{"formula": "lithium niobite (LiNbO2)", "xc": "PBE0@PBE", "computed E_gap [eV]": 3.1}
{"formula": "GeSiC2", "sg": "P-4m2", "xc": "GGA-PBE", "computed E_gap [eV]": 1.5}
{"formula": "NbIr", "sg": "Pmma", "case": "on the lattice of WIr", "xc": "DFT-LDA", "computed E_gap [eV]": 0.0, "experimental value": "unstrained NbIr (phase not stated): band gap 0 eV (a metal, no gap)"}
{"formula": "rock-salt NaBr", "sg": "Fm-3m", "xc": "HSE06@PBE", "computed E_gap [eV]": 5.3, "experimental value": "band gap 7.5 eV (rock-salt, approximate)"}
{"formula": "ScYN2", "sg": "P4/nmm", "xc": "LAK", "computed E_gap [eV]": 0.7}
{"formula": "antifluorite Be2C", "case": "5 GPa", "xc": "RPBE", "computed E_gap [eV]": 1.1}
{"formula": "Ti2CGe MAX phase", "sg": "P63/mmc", "case": "12 GPa", "xc": "GGA-PBEsol", "computed E_gap [eV]": 0.0, "experimental value": "Ti2CGe (P63/mmc) at ambient pressure: band gap 0 eV (a metal, no gap)"}
{"formula": "wurtzite SiGe", "sg": "P63mc", "case": "-0.8% biaxial strain in the (0001) plane", "xc": "GW (G₀W₀@PBE)", "computed E_gap [eV]": 0.9, "experimental value": "Si0.5Ge0.5 (alloy, amorphous): optical gap 1.43 eV (film, hydrogenated a-Si,Ge:H, about 50 at.% Ge, magnetron sputtered, Tauc plot)"}
{"formula": "Cs3KF4", "sg": "Pm-3m", "xc": "WC", "computed E_gap [eV]": 5.3}
{"formula": "InVNAs", "sg": "P3m1", "xc": "DFT-LDA", "remark": "doubtful", "computed E_gap [eV]": 0.0}
{"formula": "cubic Rb2S", "case": "(110)-plane biaxial strain: +2.4%, cell clamped out of plane", "xc": "rSCAN", "computed E_gap [eV]": 2.3}
{"formula": "α-CaF2", "xc": "GLLB-SC", "computed E_gap [eV]": 13.0, "experimental value": "band gap 12.6 eV"}